First-principles data

When SmMn$_{2}$Si$_{2}$ (I4/mmm) (biaxially strained by -3% in the (001) plane) is calculated with LDA, the density of states within about 0.2 eV of the Fermi energy is 2.375 states/eV per atom, the spin polarization around the Fermi energy is 80.78 % and the largest on-site spin moment is 5.381 μB.
When Be$_{2}$YNbSi$_{2}$ (P$\bar{3}$m1) (biaxially strained by +1% in the (0001) plane) is calculated with PBE, the calculated energy gap is 0.00 eV.
We ran LAK on Hf2SnSiO8 (I-4m2) (-4.5% biaxial strain in the (110) plane, other dimensions held) and found that its calculated energy gap is 5.18 eV.
Experimentally, Na6ZnSn2 (C2/m) has a = 10.077, b = 5.473, c = 9.316 Å (single crystal, 293 K, single-crystal X-ray diffraction, on the paper's own axes). When Na6ZnSn2 (C2/m) is calculated with r2SCAN, the cell length a is 10.01 Å, the b lattice parameter is 5.448 Å, the c is 9.298 Å, the ρ$_{calc}$ is 2.914 g/cm3, the mean nearest-neighbour distance is 2.965 Å and the interaxial angle β in the conventional cell is 98.07 °.
When Zn$_{4}$S$_{3}$Se (P3m1) is calculated with PBEsol, the average electron effective mass is 0.15 m_0.
When TaN (P63/mmc) is calculated with LDA, the density of states within about 0.2 eV of the Fermi energy is 0.171 states/eV per atom and the mean Fermi velocity ⟨v$_{F}$⟩ is 4.416 10⁵ m/s.
When fluorite-type SrF$_{2}$ (biaxially strained by +1% in the (110) plane) is calculated with GW (G0W0@PBE), the calculated minimum vertical band gap is 10.23 eV.
When Cd$_{2}$HgS$_{2}$Se (Imm2) is calculated with PET-OMat-S (machine-learned potential), the formation energy from the elements is -0.47 eV per atom.
When Ga$_{5}$AlN$_{6}$ (Cm) (-2.4% [010] uniaxial strain) is calculated with PBE, the cell length a is 11.86 Å, the b lattice parameter is 3.126 Å, the c is 7.653 Å, the ρ$_{calc}$ is 5.570 g/cm3, the mean nearest-neighbour distance is 1.936 Å and the minimum distance from N to its nearest neighbors is 1.902 Å.
When K2HfF6 (C2/c) is calculated with LDA, the average electron effective mass is 2.38 m_0.
When CoPt$_{2}$Ni (Cmmm) (biaxially strained by +2% in the (010) plane) is calculated with PBEsol, the longest Pt–X distance (X = first-shell neighbor) is 2.726 Å and the strain perpendicular to the (010) plane is -2.359 %.
As measured, Si0.8Ge0.2 (alloy, amorphous) has an optical gap of 1.62 eV (film, hydrogenated (a-Si1-xGex:H), glow discharge). When GeSi$_{4}$ (R$\bar{3}$m) is calculated with HSE06, the calculated energy gap is 1.11 eV.